First-principles data

BAs with a BP content of 15% and beryllium doping of 10^18.82 cm⁻³, for a growth temperature of 900 °C and an anion share of 0.33 by HSE (25% exact exchange, 33% in cubic BN) defect energies in mass action (remark: in holes, at the solubility limit) → log10 of the doping limit per cm³ 18.96
InSnF3 (space group P-1, triclinic) by DFT-r2SCAN → mean electron mass 0.96 m_e
beta-GaSe (space group P63/mmc) by HSE06+D3 → net moment 0.00 μB/atom
Y2ThCu4 (space group Immm) by DFT-r2SCAN → energy of formation -0.20 eV/atom
CrVO4-type aluminium phosphate, compare: structure by DFT (LDA) → volume in LDA 9.40 Å³ per atom, formation energy in LDA -2.950 eV per atom; vs expt.: AlPO4 (P3121): volume 12.86 Å³/atom (diffraction); AlPO4 (hexagonal, P3121): formation enthalpy -1734 kJ/mol (298.15 K)
Cs2Pt5GaP2 (space group P4/mmm, tetragonal) by r2SCAN+rVV10 → calculated band gap 0.00 eV
TaReO6(010) surface (space group Cm, monoclinic) by r2SCAN+rVV10 → ionization energy 7.73 eV
La3Nb2N6 (space group I4/mmm, tetragonal) by DFT (LDA) → volume 14.6 Å³/atom; vs expt.: volume 15.17 Å³/atom (155 K, diffraction)
Ba2ZnBr2Cl4 (space group P21) by r2SCAN+rVV10 → density 4.17 g/cm³, energy above competing phases 37 meV/atom, cohesive energy 3.92 eV/atom
GaAlO3 (space group R-3, rhombohedral) by DFT-r2SCAN → net moment 0.00 μB/atom
GdMn2Ge2 (space group I4/mmm, tetragonal) by DFT-r2SCAN (remark: the magnetic order is undecided) → net moment 0.00 μB/atom; vs expt.: saturation moment per atom 0.62 μB (tetragonal ThCr2Si2-type, 5 K, vibrating sample magnetometry)
CaLa2S3F2 (space group R-3m, rhombohedral) by DFT-r2SCAN → energy of formation -3.19 eV/atom
RbAcTiO4 (space group P4/nmm) by DFT-r2SCAN → electronic permittivity by r2SCAN 4.13
LaTeBr (space group Pmmn, orthorhombic) by r2SCAN+D4 → net moment 0.00 μB/atom
Zr2BBr2 (space group R-3m, rhombohedral) by rev-vdW-DF2 → density 5.60 g/cm³, energy above competing phases -52 meV/atom, states at Fermi level 0.27 per eV per atom
CsHf3ZrN5 (space group R3m, rhombohedral) by r2SCAN+rVV10 → density 10.02 g/cm³, energy above competing phases 43 meV/atom, cohesive energy 6.81 eV/atom, states at Fermi level 0.18 per eV per atom
Ni12Sn3Te2 (space group I4mm, tetragonal) by DFT-r2SCAN → volume 13.9 Å³/atom
SiC: 4H-SiC with 4 C and 1 H added, structure dd624c by our DFT code (PBEsol) → energy from the start -6.28 eV
ThGe(PO4)2 (space group P-1, triclinic), non-spin-polarized by DFT-r2SCAN → energy of formation -2.67 eV/atom
InP (1.55 µm, 1e15 cm⁻³ doping) by golden-rule ionisation rates on PBE orbitals with energies matched to HSE06 → electrons' ionisation threshold 3.56 eV
GdP (space group Fm-3m) by DFT-r2SCAN → energy of formation -1.79 eV/atom
ZnTe with 1% ZnSe, doped with 10^15.4 cm⁻³ Na and 10^16 cm⁻³ Cl, grown at 475 °C with anion share 0.45 by VASP (PBEsol) → log10 of the holes per cm³ 16.85, acceptor level 0.0450 eV, supersaturation 0.337 eV
CeRu3C (space group Pm-3m, cubic) by DFT-r2SCAN → net moment 0.00 μB/atom
YZr2Mo6 (space group P-3m1, trigonal) by DFT-PBE → net moment 0.00 μB/atom
ZrNi4Ir (space group F-43m, cubic) by DFT-PBE → volume 12.9 Å³/atom
ThAlSi2 (space group P-3m1) by DFT-r2SCAN → energy of formation -0.47 eV/atom
GaSb by VASP (mBJ) → log10 of the direct electron Auger coefficient Cn -30.16 cm⁶/s, log10 of the direct hole Auger coefficient Cp -28.58 cm⁶/s, height of the lowest X or L valley 0.156 eV
GaP (dopant: Zn, doping density: 10^17.3/cm³, growth: 600 °C at anion share 0.6) by VASP (PBEsol with hybrid band edges) → log10 of the holes per cm³ 17.25, log10 of the compensating charge per cm³ 14.47, supersaturation -0.391 eV
V3W2Si3 (space group P3, trigonal) by DFT-r2SCAN → energy of formation -0.43 eV/atom
CH3|Ge2|H with 11×10¹² holes per cm² by our DFT code (LDA, rigid bands) → Stark shift of the gap 2 meV, gate voltage -0.244 V, capacitance-equivalent thickness 1.67 nm
H–Si(NH)–O–Si(O)–OCH3 dimers by VASP (PBE, initial state) → N 1s shift -0.79 eV, Si 2p shift of the right atom 0.90 eV
monoclinic lead(II) phosphate by vdW-DF3-opt2 → net moment 0.00 μB/atom